First-principles data

high tridymite (silicon(IV) oxide), -1.2% uniaxial strain along [11-20] by PBE0@PBE -> theoretical minimum direct energy gap 7.954 eV [expt.: unstrained SiO2 (P42/mnm): optical gap = 8.75 eV (single crystal, 290 K, optical absorption threshold)]
PbGeO2 in Pnma by HSE06@PBE -> theoretical minimum direct energy gap 3.035 eV
trigonal TiSi3O8 in P3m1, #156, +4.5% biaxial strain in the (10-10) plane by GLLB-SC -> theoretical minimum direct energy gap 6.131 eV
monoclinic scandium orthoaluminate (ScAlO3) in Cm, #8 by HSE06 -> theoretical minimum direct energy gap 4.925 eV
orthorhombic Cu2GaAlO4 in Pnnm, #58, -1.5% biaxial strain in the (001) plane by HSEsol -> theoretical minimum direct energy gap 3.204 eV
cubic perovskite CsCdBr3 in Pm-3m by PBEsol -> theoretical minimum direct energy gap 1.127 eV [expt.: CsCdBr3 (P63/mmc): optical gap = 4.1 eV (experimental value quoted from earlier work)]
cubic BAs in F-43m by HSE06@PBE -> theoretical minimum direct energy gap 4.098 eV [expt.: smallest direct gap = 4.12 eV (zinc blende, 300 K, spectroscopic ellipsometry)]
hexagonal MoWS2Se2 in P-6m2, #187 by GFN1-xTB (tight binding) -> theoretical minimum direct energy gap 1.420 eV [expt.: MoWS2Se2 (alloy, P63/mmc): optical gap = 1.74 eV (nanostructure, UV-Vis absorbance)]